Computed values

Task: estimate the rVV10 result for SnCdO2 (P4mm).
Answer: mean atomic volume 18.0 Å3/atom

Task: estimate the revTPSS result for ilmenite LiNbO₃.
Answer: mean atomic volume 11.4 Å3/atom
When it is measured, the volume is 11.26 Å³/atom (diffraction).

Q: What does DFT (LDA) give for NiSi (Pmmn, no. 59) (-1.2% uniaxial strain along [010])?
A: The mean atomic volume is 11.0 Å3/atom.
As measured, unstrained NiSi (Pnma) has a volume of 12.10 Å³/atom (diffraction).

Q: What does PBE+U give for ScCrB₂O₆ (R3̄, no. 148)?
A: The mean atomic volume is 9.7 Å3/atom.

Q: What does DFT-PBEsol give for GaSe (I4/mcm) (+2.4% uniaxial strain along [110])?
A: The mean atomic volume is 22.6 Å3/atom.
In the lab, unstrained GaSe (P63/mmc) shows a volume of 24.24 Å³/atom (diffraction).

Task: estimate the DFT-PBEsol result for orthorhombic Ni₂Si (+0.5% uniaxial strain along [001]).
Answer: mean atomic volume 10.6 Å3/atom
Measurements on unstrained Ni2Si (Pnma) find a volume of 10.87 Å³/atom (diffraction).

Task: estimate the GFN1-xTB (tight binding) result for ordered Ge₀.₁₂₅Si₀.₈₇₅ (P3m1, no. 156).
Answer: mean atomic volume 22.3 Å3/atom

Task: estimate the Stillinger-Weber (force field) result for HgZn3Te4 (P3m1).
Answer: mean atomic volume 29.6 Å3/atom

Q: What does PET-OMAD-S (machine-learned potential) give for ordered Zr₀.₇₅Ti₀.₂₅O₂ (P4̄m2, no. 115) (at 5 GPa)?
A: The mean atomic volume is 10.5 Å3/atom.

Q: What does WC give for FePt₂Ni (P4/mmm, no. 123)?
A: The mean atomic volume is 13.2 Å3/atom.

Task: estimate the DFT (LDA) result for W₂MoCrN₄ (P3̄m1, no. 164) (remark: doubtful).
Answer: mean atomic volume 9.4 Å3/atom

Q: What does DFT-r2SCAN give for ordered Hf₀.₇₅Ti₀.₂₅O₂ (I4̄2m, no. 121)?
A: The mean atomic volume is 10.9 Å3/atom.

Task: estimate the DFT-PBEsol result for LuI2 (Fm-3m).
Answer: mean atomic volume 32.8 Å3/atom

Q: What does DFT-PBEsol give for GeSe₂ (I4̄2d, no. 122) (remark: doubtful: it relaxed to a cell whose proportions differ from the given one's by over 8%)?
A: The mean atomic volume is 27.5 Å3/atom.

Task: estimate the vdW-DF-cx result for Sc₂GeHfO₇ (Cm, no. 8).
Answer: mean atomic volume 13.5 Å3/atom

Q: What does DFT-PBE give for Cr₂CN (P4/mmm, no. 123) (remark: not the ground state)?
A: The mean atomic volume is 8.7 Å3/atom.

Q: What does DFT-PBEsol give for TiTaW6 (Pmmm) (-0.8% biaxial strain in the (001) plane)?
A: The mean atomic volume is 15.7 Å3/atom.

Q: What does DFT-PBE give for YSi₂NbO₈ (I4̄, no. 82)?
A: The mean atomic volume is 10.3 Å3/atom.

Task: estimate the DFT-PBEsol result for CoFe (Cmm2, no. 35) (+1.5% biaxial strain in the (010) plane).
Answer: mean atomic volume 11.1 Å3/atom
Measurements on unstrained CoFe (Pm-3m) find a volume of 11.66 Å³/atom (diffraction).

Q: What does PET-OMat-S+D3(BJ) (machine-learned potential) give for BaPbTi2O6 (I4mm)?
A: The mean atomic volume is 13.0 Å3/atom.

Q: What does DFT-PBE give for PdSi (Pm3̄m, no. 221) (at 1.5 GPa)?
A: The mean atomic volume is 14.3 Å3/atom.
In the lab, PdSi (Pnma) at ambient pressure shows a volume of 14.51 Å³/atom (diffraction).

Task: estimate the DFT-r2SCAN result for Ba₃ZrTi₂O₉ (Pmm2, no. 25).
Answer: mean atomic volume 13.7 Å3/atom

Task: estimate the DFT-r2SCAN result for ZrN (P6₃/mmc, no. 194) (-1% uniaxial strain along [1-100]).
Answer: mean atomic volume 12.0 Å3/atom
As measured, unstrained ZrN (Fm-3m) has a volume of 11.99 Å³/atom (diffraction).

Q: What does PET-OMAD-S (machine-learned potential) give for CuAu-I Ga₀.₅Al₀.₅As?
A: The mean atomic volume is 22.8 Å3/atom.

Q: What does PET-MAD-S 1.6 (machine-learned potential) give for AlIn₂GaAs₂Bi₂ (Pmm2, no. 25)?
A: The mean atomic volume is 30.1 Å3/atom.

Q: What does DFT-PBEsol give for AuInTeSe (R3m, no. 160)?
A: The mean atomic volume is 23.7 Å3/atom.

Q: What does MACE-MPA-0 (machine-learned potential) give for LaY₂ScO₆ (P3m1, no. 156)?
A: The mean atomic volume is 13.9 Å3/atom.

Q: What does DFT-PBEsol give for LuYOsZn (F4̄3m, no. 216)?
A: The mean atomic volume is 19.4 Å3/atom.

Task: estimate the DFT-PBE result for KSrCO₃F (P6̄m2, no. 187).
Answer: mean atomic volume 16.7 Å3/atom
In experiments on it, the volume is 16.07 Å³/atom (293 K, diffraction).

Q: What does rev-vdW-DF2 give for Sb₆Se₂Te₇ (C2/m, no. 12)?
A: The mean atomic volume is 31.6 Å3/atom.

Task: estimate the DFT-PBEsol result for GeO₂ (P6₃22, no. 182).
Answer: mean atomic volume 17.6 Å3/atom
Experimentally, GeO2 (P42/mnm) has a volume of 9.21 Å³/atom (diffraction).

Q: What does rSCAN give for Pb₃HgMgTe₅ (R3m, no. 160)?
A: The mean atomic volume is 32.0 Å3/atom.